Ba₂AuSb in Amm2
functional: hybrid DFT (HSE06)
computed energy band gap: 0.00 eV

Ba₂SrCl₆ in P-62m
functional: hybrid DFT (HSE06)
ΔHf: -2.70 eV atom⁻¹

ordered Sn₀.₈Ge₀.₂Te in I4
functional: DFT (LDA)
ΔHf: -0.24 eV atom⁻¹

MnP-type WP in Pnma
functional: DFT (r2SCAN)
mean atomic volume: 14.5 Å^3/atom
lab value: volume 14.39 Å³/atom (diffraction)

Al₄Si in I4/m
functional: DFT (r2SCAN)
density of electronic states g(E) within roughly 0.2 eV on either side of the Fermi level: 0.372 states/eV per atom
Drude ħω_p (rms average over x, y and z): 11.39 eV
free-carrier plasma energy in the ab plane: 11.26 eV
unscreened plasma frequency along c: 11.63 eV
orientation-averaged ρλ product: 5.530 10⁻¹⁶ Ω m²
ρλ perpendicular to the c-axis: 5.660 10⁻¹⁶ Ω m²

ZrCoNi₄ in F-43m, at 2.5 GPa
functional: r2SCAN+rVV10
density of electronic states g(E) within roughly 0.2 eV on either side of the Fermi level: 0.637 states/eV per atom
electron spin polarization in an energy window around EF: -45.21 %
max. atomic spin moment ms: 1.829 μB

TiSn₂ in I4/mcm
functional: DFT-PBEsol
mean atomic volume: 21.6 Å^3/atom

BaAs in P-6m2
functional: DFT (r2SCAN)
mean atomic volume: 36.5 Å^3/atom